SevenNet-0 (machine-learned potential) predicts that BaMg2Pb2(100) [P4/nmm, no. 129] (4.9 Å film) has an E_surf of 0.40 J m-2.

DFT (PBE) gives a lithium-on-beryllium substitution (LiBe) in wurtzite beryllium oxide [P6_3mc, no. 186] (under +2.4% of biaxial strain in the (0001) plane, 12.5% Li) (remark: doubtful) a computed widest DOS gap near the Fermi level EF of 6.764 eV. When undoped BeO (P63mc) is measured, the band gap is 10.5 eV (300 K, average over anisotropy).

DFT (PBE) predicts that a 2D sheet of Bi4Sb2Se6Te3 has an average nearest-neighbor distance ⟨dNN⟩ of 2.897 angstrom, a thickness d from the bottommost to the topmost atom of 7.263 angstrom, a unit-cell edge length a of 7.327 angstrom, a b lattice parameter of 12.68 angstrom, an avg. distance from Bi to its 6 NNs of 3.074 angstrom and an avg. distance from Sb to its 6 NNs of 3.008 angstrom.

DFT (PBEsol) predicts that CaLa3Sn2 [P-3m1, no. 164] has a computed energy gap of 0.00 eV.

DFT (PBEsol) gives Hf6ZrTiO16 [Amm2] (remark: doubtful) an electron band mass of 3.63 m_e.

MACE-MPA-0 (machine-learned potential) predicts that PbSiC2 [R3m, no. 160] has an average volume per atom of 14.5 Å3/atom.

DFT (PBE) predicts that SrGeTeS6(11-20) [P312, no. 149] (6.3 Å film) (remark: doubtful: the cells may differ in a second way, such as a distortion that only some of them made, so their differences needn't come from the stated change) has a computed energy gap of 1.83 eV.

DFT (PBEsol) predicts that ZrP2 [Pnma] has an average volume per atom of 16.2 Å3/atom. As measured, ZrP2 (Pnma) has a volume of 16.69 Å³/atom (diffraction).

DFT (PBEsol) gives TiGe2O6(001) [C2, no. 5] (17.3 Å film) an E_surf of 0.72 J m-2.

AM05 gives NiCuSb2(10-10) [P-3m1, no. 164] (3.5 Å film) an electronic density of states near the Fermi level (within about 0.2 eV) of 0.529 states/eV per atom.

SevenNet-0 (machine-learned potential) gives MgSn3Ge2Si2N8 [P1, no. 1] an average volume per atom of 13.4 Å3/atom.

GFN1-xTB (tight binding) gives a neutral S vacancy (site 6 of 8) in NbWMo2S8 [P1] (24-atom cell) an electronic density of states near the Fermi level (within about 0.4 eV) of 0.254 states/eV per atom.

DFT (PBE) predicts that a neutral indium-on-silver antisite defect (InAg) in alpha′-Ag3In (32-atom cell, Ag-rich) (remark: doubtful) has a defect formation energy of 0.35 eV.

r2SCAN meta-GGA gives ordered Sn0.5Ge0.5 [Iba2, no. 45] a calculated density of 6.032 g/cc, an average nearest-neighbor distance ⟨dNN⟩ of 2.578 angstrom, a unit-cell edge length a of 7.477 angstrom, a b lattice parameter of 7.508 angstrom, a lattice constant c of 7.506 angstrom and an avg. distance from Sn to its 4 NNs of 2.731 angstrom.

PET-MAD-S 1.6+D3(BJ) (machine-learned potential) gives Y2Sc5N7 [C2/m] a compression modulus of 178 GPa.

r2SCAN meta-GGA predicts that PtPdGeSi [Pmc2_1, no. 26] has a formation energy from the elements of -0.52 eV/atom.

HSE06 hybrid DFT gives a 2D sheet of ordered WSe1.5S0.5 [Cm, no. 8] (2 layers) (remark: doubtful) an ionisation energy of 5.69 eV.

DFT (PBE) gives Fe2CoNi2 [Cm, no. 8] a spin polarization around the Fermi energy of -56.20 % and a largest single-site spin moment (m_max) of 2.664 μB.

PW91 gives a (001) thin film of scandium antimonide (about 12 Å thick, with Y for the outermost Sc) an electronic density of states near the Fermi level (within about 0.2 eV) of 0.195 states/eV per atom.

DFT-LDA predicts that AgIn [P3m1, no. 156] has a computed energy gap of 0.00 eV.

DFT (PBE) predicts that a boron-on-carbon substitution (BC) in rock salt niobium carbide [Fm-3m, no. 225] (1 in 16) (remark: doubtful: it includes the strain energy of another functional's geometry) has a substitution energy of 0.00 eV.

WC predicts that Ru2PtNi(110) [P4mm, no. 99] (5.7 Å film) has an electronic density of states near the Fermi level (within about 0.2 eV) of 1.265 states/eV per atom.

r2SCAN meta-GGA gives PtPdNi2(110) [Pmmm, no. 47] (6.5 Å film) an electronic density of states near the Fermi level (within about 0.2 eV) of 0.737 states/eV per atom, a spin polarization around the Fermi energy of -69.99 % and a largest single-site spin moment (m_max) of 1.209 μB.

MS2 predicts that CrVO4-type indium phosphate [Cmcm, no. 63] (remark: doubtful: it includes the strain energy of another functional's geometry) has a formation energy from the elements of -2.02 eV/atom.

MACE-MPA-0 (machine-learned potential) gives ZnCdSn2O6 [R3, no. 146] a compression modulus of 129 GPa.

revPBE predicts that the (001) surface of rock-salt YSb [Fm-3m] (9.2 Å film) (remark: doubtful: it includes the strain energy of another functional's geometry) has an E_surf of 0.49 J m-2.

PET-MAD-S 1.6 (machine-learned potential) gives Ti3CN2(010) [Cmmm, no. 65] (19.1 Å film) an E_surf of 1.64 J m-2.

PET-OMat-S+D3(BJ) (machine-learned potential) predicts that Bi substituting for S (next to 3 Ti) in TiSnS4 [P-3m1] (under -1.2% of biaxial strain in the (0001) plane, 1 in 16) has a substitution energy of 2.27 eV.

DFT (PBE) gives ScF3 [Pm-3m] an average electronic part of the relative permittivity of 2.223, a n_avg (long-wavelength limit, mean over directions) of 1.491 and a birefringence Δn (ne − no) of 0.000. Experiment gives it a refractive index of 1.401 (at 589 nm).

DFT (PBE) gives TiGeSi(010) [Imm2, no. 44] (5.2 Å film) an average nearest-neighbor distance ⟨dNN⟩ of 2.652 angstrom, a height difference between the highest and lowest nuclei in the film of 3.537 angstrom and a minimum nearest-neighbour distance of 2.619 angstrom.

DFT (PBE) gives Hf2ZrSi3N8 [P1, no. 1] (remark: doubtful: it includes the strain energy of another functional's geometry) an enthalpy of mixing ΔH_mix from the R3 end members Zr3Si3N8 and Hf3Si3N8 of -0.106 meV atom⁻¹.

r2SCAN meta-GGA gives zinc oxide(10-10) (8.5 Å film) an ionisation energy of 5.89 eV. When it is measured, the ionisation energy is 8 eV ((10-10) face).